According to optPBE-vdW, As1 Au1 Ca1 (P$\bar{6}$m2) (uniaxial [1$\bar{1}$00] strain of +4.5%) (remark: without LO-TO splitting) has a highest-frequency Γ mode without LO–TO splitting of 173 cm⁻¹.
According to r²SCAN+D3(BJ), Ag1 C1 N1 O1 (P2$_1$/m) (remark: without LO-TO splitting) has a highest-frequency Γ mode without LO–TO splitting of 2245 cm⁻¹. In the lab, Ag1 C1 N1 O1 (P21/m) shows a highest zone-centre phonon of 2152 cm⁻¹ (powder, FT-IR absorption).
At the r²SCAN level, Cu3 La6 Ni1 (Amm2) (uniaxial [010] strain of +1%) (remark: without LO-TO splitting) shows a highest-frequency Γ mode without LO–TO splitting of 120 cm⁻¹.
According to PET-OMat-S (machine-learned potential), rock-salt magnesium selenide (Fm$\bar{3}$m) (uniaxial [111] strain of -3%) (remark: without LO-TO splitting) has a highest-frequency Γ mode without LO–TO splitting of 185 cm⁻¹.
According to vdW-DF-C09, Al1 Cu1 Ni1 Ti1 (F$\bar{4}$3m) (remark: without LO-TO splitting) has a highest-frequency Γ mode without LO–TO splitting of 330 cm⁻¹.
At the PBEsol level, ordered W$_{0.5}$Mo$_{0.5}$Ru$_3$ (P$\bar{6}$m2) (remark: without LO-TO splitting) shows a highest-frequency Γ mode without LO–TO splitting of 244 cm⁻¹.
At the PET-OMat-S (machine-learned potential) level, In1 Ni3 (P6$_3$/mmc) (uniaxial [1$\bar{1}$00] strain of -0.8%) (remark: without LO-TO splitting) shows a highest-frequency Γ mode without LO–TO splitting of 259 cm⁻¹.
At the MACE-MPA-0 (machine-learned potential) level, Cd1 Cu2 Se1 Sn1 Te3 (Cm) (uniaxial [010] strain of -3%) (remark: without LO-TO splitting) shows a highest-frequency Γ mode without LO–TO splitting of 186 cm⁻¹.
According to r²SCAN+D3(BJ), ordered GaTe$_{0.25}$Se$_{0.25}$S$_{0.5}$ (R3m) (remark: without LO-TO splitting) has a highest-frequency Γ mode without LO–TO splitting of 327 cm⁻¹.
At the optB88-vdW level, SrMgAsBr (P4/nmm) (remark: without LO-TO splitting) shows a highest-frequency Γ mode without LO–TO splitting of 279 cm⁻¹.
At the PET-OMat-S (machine-learned potential) level, ordered Cd$_{0.6}$Zn$_{0.4}$Se$_{0.4}$Te$_{0.6}$ (Imm2) (+1% equibiaxial strain in (010)) (remark: without LO-TO splitting) shows a highest-frequency Γ mode without LO–TO splitting of 186 cm⁻¹.
According to r²SCAN, Cs2 F6 Rb1 Rh1 (R$\bar{3}$) ([11$\bar{2}$0]–[0001] shear strain: +0.75%) (remark: without LO-TO splitting) has a highest-frequency Γ mode without LO–TO splitting of 542 cm⁻¹.
At the PET-OMAD-S (machine-learned potential) level, Ge3 La1 Pt1 (I4mm) (remark: without LO-TO splitting) shows a highest-frequency Γ mode without LO–TO splitting of 246 cm⁻¹.
According to GFN1-xTB (tight binding), cubic BAs (F-43m) (remark: without LO-TO splitting) has a highest-frequency Γ mode without LO–TO splitting of 703 cm⁻¹. Measurements on it find a highest zone-centre phonon of 698 cm⁻¹ (zinc blende, single crystal, 294 K, Raman spectroscopy).
According to r²SCAN, NbIrCo2 (P4/mmm) (+1.6% biaxial strain in the (110) plane, other dimensions held) (remark: without LO-TO splitting) has a highest-frequency Γ mode without LO–TO splitting of 222 cm⁻¹.
According to HSE06, ordered IrIn$_{0.5}$Ga$_{0.5}$ (P4/mmm) (remark: without LO-TO splitting) has a highest-frequency Γ mode without LO–TO splitting of 235 cm⁻¹.